crystal  space group  case  theory  remark  theoretical direct band gap [eV]  experiment
IrAsTe  Pmn21  (100) surface, 5.9 Å film  HSE06  -  0.544  -
InAlSbAs  P3m1  (11-20) surface, 4.3 Å film  GW (G0W0@r2SCAN)  -  3.063  -
monoclinic RuPS  P2_1/c  (100) facet, 10.7 Å thick film  HSE06  -  1.067  -
orthorhombic BeZnS2  Pmc2_1  (010) facet, 18.8 Å thick film  HSE06  -  4.284  -
BaScAuSe3  P21/m  (010) surface, 8.1 Å film  HSE06  -  2.544  -
monoclinic SrTaF7  P2_1/m  (010) facet, 3.6 Å thick film  HSE06  -  8.190  -
monoclinic Ga6Te4SeS  Cm  isolated sheet, 2-layer stack  HSE06+D3(BJ)  -  2.129  -
hexagonal BaCaS2  P6_3/mmc  (11-20) facet, 6.2 Å thick film  HSE06  -  2.677  -
triclinic Ca2MoN3  P-1  (001) facet, 11.8 Å thick film  r²SCAN  -  1.646  -
BaScAuS3  P21/m  -  GGA-PBEsol  doubtful: the gap is so narrow that the bands may be crossed or inverted  0.093  -
monoclinic IrSiTe  P2_1/c  (010) facet, 9.4 Å thick film  TASK  -  0.317  -
rhombohedral ZrSeHI  R3m  -  HSE06+D3(BJ)  -  2.652  -
In4GaAs5  I-4m2  (100) surface, 6.4 Å film  HSE06  -  1.337  In0.8Ga0.2As (alloy, zinc blende, F-43m): band gap 0.51 eV (film, 300 K, photoluminescence)
trigonal SrAg2S2  P-3m1  (0001) facet, 13.8 Å thick film  GGA-PBEsol  -  0.688  -
trigonal KNaGe2As2  P3m1  (11-20) facet, 3.8 Å thick film  HSE06  -  1.556  -
trigonal CaAg2S2  P-3m1  (11-20) facet, 4.1 Å thick film  GGA-PBEsol  -  1.256  -
rhombohedral ScSiSe3  R-3  isolated sheet, 2-layer stack  r2SCAN+D3(BJ)  -  1.626  -
ullmannite-type IrSbSe  -  -  evGW0@PBEsol  -  1.906  -
tetragonal SrPbSe2  P4/mmm  (110) facet, 12.3 Å thick film  HISS+SOC  -  1.163  -
tetragonal K2NaSbO4  I-4  (100) facet, 15.3 Å thick film  HISS+SOC  -  5.087  -
rhombohedral Zn2In2O5  R3m  (11-20) facet, 6.9 Å thick film  HSE06  -  2.433  -
trigonal HfSn2S6  P-31m  isolated sheet, 2-layer stack  rVV10  doubtful: the cells may differ in a second way, such as a distortion that only some of them made, so their differences needn't come from the stated change  0.842  -
rhombohedral CuInO3  R3m  (11-20) facet, 5.1 Å thick film  HSE06  -  1.436  -
hafnon (HfSiO4)  -  -  LDA  -  5.665  -
monoclinic Sn2HfF8  C2/m  isolated sheet, 1 ML  HISS  -  6.594  -
monoclinic SbS2  C2/m  isolated sheet, 2-layer stack  HSE06+D3  -  2.009  -
monoclinic Ge8S3Se3Te2  Cm  isolated sheet, 1 ML  r2SCAN+SOC  -  1.298  -
ZnGeN2  R3m  (11-20) surface, 9.6 Å film  HSE06  -  1.360  bulk ZnGeN2 (Pna21): band gap 3.2 eV (powder, diffuse reflectance at room temperature)
orthorhombic Li2ZnGeO4  Pmn2_1  (110) facet, 8.2 Å thick film  HISS  -  5.748  -
orthorhombic Zn3S2Se  Cmc2_1  -  HSE06  -  2.852  -
monoclinic Na2ThAg2Se4  C2/m  (001) facet, 13.9 Å thick film  HISS  -  2.419  -
cubic Li2S  -  (110) facet, 12.0 Å thick film  HSE06@PBE  -  4.511  -